First-principles data

In the lab, undoped MgTe (phase not stated) shows a band gap of 3.49 eV. When substitutional Si on the Mg site in NiAs-type magnesium telluride (12.5% Si) is calculated with DFT-HSE06, the calculated max. energy gap near E_F is 1.531 eV and the calculated HOMO-LUMO gap is 1.531 eV.
When substitutional O on the F site in FrRhF6 (space group R-3) (1 in 18) is calculated with DFT-r2SCAN, the calculated max. energy gap near E_F is 1.223 eV and the calculated HOMO-LUMO gap is 0.274 eV.
As measured, SnSSe (alloy, P-3m1) has a band gap of 1.59 eV (nanostructure, diffuse reflectance). When SnSSe (space group P63mc) is calculated with r2SCAN+D3(BJ), the calculated max. energy gap near E_F is 1.075 eV and the calculated HOMO-LUMO gap is 1.075 eV.
When a sheet of HfPt4S2Se8 is calculated with GFN1-xTB (tight binding) (remark: doubtful), the calculated max. energy gap near E_F is 0.731 eV and the calculated HOMO-LUMO gap is 0.731 eV.
We ran DFT-HSE06 on substitutional As on the Se site (site 2 of 3) in Mg2CdSe3 (space group Cc) (1 in 18) and found that its calculated max. energy gap near E_F is 1.313 eV, its calculated HOMO-LUMO gap is 1.047 eV, its net spin magnetization integrated over the cell is 1 μ_B and its maximum site-projected spin moment is 0.332 μ_B.
As measured, undoped Sr3Ti2O7 (layered perovskite, I4/mmm) has a band gap of 3.2 eV. We ran DFT-HSE06 on substitutional Mo on the Sr site (12-fold site) in n = 2 Ruddlesden–Popper Sr3Ti2O7 (1 in 12) and found that its calculated max. energy gap near E_F is 2.135 eV, its calculated HOMO-LUMO gap is 1.070 eV, its net spin magnetization integrated over the cell is 4 μ_B and its maximum site-projected spin moment is 2.781 μ_B.
When α-potassium tetrabromozincate is calculated with DFT-HSE06, the calculated max. energy gap near E_F is 4.979 eV and the calculated HOMO-LUMO gap is 4.979 eV.
We ran DD-r2SCANH on Be2La2O5 (space group C2/c) and found that its calculated max. energy gap near E_F is 6.649 eV and its calculated HOMO-LUMO gap is 6.649 eV.
When substitutional Sb on the Se site (site 1 of 2) in BeCdSe2 (space group Pna21) (1 in 16) is calculated with DFT-HSE06, the calculated max. energy gap near E_F is 1.358 eV, the calculated HOMO-LUMO gap is 0.744 eV, the net spin magnetization integrated over the cell is 1 μ_B and the maximum site-projected spin moment is 0.221 μ_B.
Measurements on undoped ZnTiO3 (R-3) find a band gap of 3.1 eV. We ran r2SCAN+D3(BJ)-ATM on substitutional Be on the Zn site in LN-type zinc metatitanate (1 in 8) and found that its calculated max. energy gap near E_F is 3.212 eV and its calculated HOMO-LUMO gap is 3.212 eV.
When substitutional Mn on the Sn site in SnSb2Te4 (space group R-3m) (1 in 4) is calculated with DFT-HSE06, the calculated max. energy gap near E_F is 0.688 eV, the calculated HOMO-LUMO gap is 0.688 eV, the net spin magnetization integrated over the cell is 5 μ_B and the maximum site-projected spin moment is 4.645 μ_B.
We ran GW (G₀W₀@r2SCAN) on BaGa2B2O7 (space group Cmcm) and found that its calculated max. energy gap near E_F is 6.732 eV and its calculated HOMO-LUMO gap is 6.732 eV.
We ran DFT-r2SCAN on Ga4AlP4Sb (space group Cm) and found that its calculated max. energy gap near E_F is 1.060 eV and its calculated HOMO-LUMO gap is 1.060 eV.
We ran DFT-r2SCAN on Sb substituting for Cd in CdHg2Se3 (space group Cc) (16.7% Sb) and found that its calculated max. energy gap near E_F is 0.300 eV and its calculated HOMO-LUMO gap is 0.000 eV.
We ran DFT-PBEsol on Au substituting for Zn in NaZnSeH (space group R-3m) (1 in 8) and found that its calculated max. energy gap near E_F is 1.450 eV and its calculated HOMO-LUMO gap is 0.000 eV.
We ran MS-B86bl on substitutional Ag on the Na site (site 1 of 2) in Na2LiTlCl6 (space group R3) (1 in 6) (remark: doubtful) and found that its calculated max. energy gap near E_F is 2.971 eV.
We ran DFT-HSE06 on neutral interstitial Cu in InGa6P2As5 (space group Imm2) (28-atom cell) and found that its calculated max. energy gap near E_F is 0.999 eV and its calculated HOMO-LUMO gap is 0.000 eV.
When substitutional Sb on the Se site (site 4 of 7) in Ga5Al3TeSe7 (space group P3m1) (3.57% Sb) is calculated with DD-RSH-CAM, the calculated max. energy gap near E_F is 1.026 eV, the calculated HOMO-LUMO gap is 0.487 eV and the maximum site-projected spin moment is 0.179 μ_B.
We ran DFT-HSE06 on Br substituting for I in a sheet of AcFI2 (1 in 18) and found that its calculated max. energy gap near E_F is 4.479 eV and its calculated HOMO-LUMO gap is 4.479 eV.
When substitutional Si on the O site (site 1 of 4) in Ba2ZnO3 (space group C2/c) (1 in 12) is calculated with HSE12s, the calculated max. energy gap near E_F is 1.580 eV and the calculated HOMO-LUMO gap is 1.580 eV.
When CuPN2 (space group I-42d) is calculated with LC-ωPBE, the calculated max. energy gap near E_F is 8.489 eV and the calculated HOMO-LUMO gap is 8.489 eV.
We ran DFT-HSE06 on a neutral O vacancy (site 1 of 3) in Mg3ZnO4 (space group Imm2) (32-atom cell) and found that its calculated max. energy gap near E_F is 2.987 eV and its calculated HOMO-LUMO gap is 2.987 eV.
When Sb substituting for S in MgZnS2 (space group P-4m2) (1 in 16) is calculated with DFT-PBEsol, the calculated max. energy gap near E_F is 1.107 eV and the calculated HOMO-LUMO gap is 0.384 eV.
When Al3PAs2 (space group Imm2) is calculated with DFT-HSE06, the calculated max. energy gap near E_F is 2.105 eV and the calculated HOMO-LUMO gap is 2.105 eV.